Calculated properties

r2SCAN with spin-orbit coupling run on MgCs2Te2 in P4_2/mcm, #132 finished: spin splitting at the top of the valence band with the r2SCAN meta-GGA = 0.000 meV, linear spin-splitting coefficient at the valence band maximum (r2SCAN) = 0.00 eV Å, Rashba-like share of the spin pattern at the top of the valence band (r2SCAN meta-GGA) = 0.00 %, CB-edge spin splitting Δc from r2SCAN = 0.000 meV, r²SCAN linear spin-splitting constant α_CBM = 0.00 eV Å
DD-r2SCANH with spin-orbit coupling run on silver monoxide in I4_1/a, #88 finished: calculated VBM–CBM gap = 0.52 eV [experimental value: AgO (P21/c): band gap 1.0 eV (lower end of a quoted experimental range)]
r2SCAN+rVV10 run on Th2Ba3Ge3 in P6_3/mcm, #193 (remark: the magnetic order is undecided) finished: largest local moment = 0.09 μB, magnetization = 0.06 T, Fermi-level spin polarization magnitude = 28 %
G0W0 with spin-orbit coupling run on Bi2OF4 in C2/c, #15 finished: calculated VBM–CBM gap = 5.74 eV
r2SCAN+rVV10 run on SnAlLa5BaO2 in P4/mmm, #123 finished: rigidity modulus = 37 GPa, Young's modulus E = 93 GPa
r2SCAN+U+rVV10 run on Mo2Ta2Co6O17 in R32, #155 finished: rigidity modulus = 40 GPa, Young's modulus E = 102 GPa
DFT-r2SCAN run on Fe2MnB (011) surface in Pnma, #62 finished: workfunction = 3.92 eV
DFT-HSE06 run on Cr3Lu2O12 in Pbcn, #60 finished: calculated VBM–CBM gap = 3.90 eV